Mn3FeS6 (space group No. 148), Ti substituting for Mn (TiMn) (site 1 of 2), 1 out of 9 | HSE | total spin moment ms of the cell: 42 μ_B | largest atomic spin magnetic moment: 4.246 μ_B
MgTi2FeIr2Ga2 (space group No. 115), neutral antisite Ti on the Ga sublattice (TiGa), 32-atom simulation cell | r²SCAN | mean density of states in a window of roughly ±0.4 eV centred on EF: 0.462 states/eV per atom | spin polarization near the Fermi level: 4.66 % | total spin moment ms of the cell: 6.633 μ_B | largest atomic spin magnetic moment: 2.408 μ_B
Sr3Zn3Al (space group No. 2), neutral Zn vacancy (VZn) (next to 1 Al and 1 Zn), 28-atom simulation cell | rev-vdW-DF2 | mean density of states in a window of roughly ±0.4 eV centred on EF: 0.746 states/eV per atom
WCo4Al (10-10) surface (space group No. 164), 8.0 Å slab | r²SCAN | magnetic moment: 1.13 μB per atom
Mg3CuAl3Ge2 (space group No. 157) | HSE | mean density of states in a window of roughly ±0.4 eV centred on EF: 0.224 states/eV per atom
YPdZn4 (space group No. 216), Ta substituting for Y (TaY), 1 out of 4 | HSE | energy of substitution: 2.02 eV
Mg2MnCl6 (space group C2/m), sheet, 1 layer | r²SCAN (remark: doubtful: it includes the strain energy of another functional's geometry) | formation enthalpy: -1.98 eV per atom
CoPdAs6 (space group No. 12), Ge substituting for As (GeAs) (site 3 of 4), 1 out of 24 | PET-OMAD-S (machine-learned potential) | energy of substitution: -0.11 eV
NpOs2Si2 (space group I4/mmm), (100) surface, 4.1 Å film | PET-OMat-S (machine-learned potential) | surface energy: 2.16 J/m2
Ba2OTe (space group No. 129), S substituting for O (SO), 1 out of 8 | DD-PBE0 | computed max. energy gap near EF: 2.812 eV | computed E_gap (HOMO-LUMO): 2.812 eV [experiment: Ba2OTe (P4/nmm): optical gap = 2.93 eV (for light polarised perpendicular to c, at an unstated temperature, by optical absorption, on a thin flake of a single crystal)]
Ag2In3 (space group C2/m), (100) surface, 9.0 Å film | HSE (remark: doubtful: it includes the strain energy of another functional's geometry) | surface energy: 0.38 J/m2
Cs2AgCl (space group Cmcm), (001) surface, 9.8 Å film | r²SCAN | VBM depth below vacuum: 2.01 eV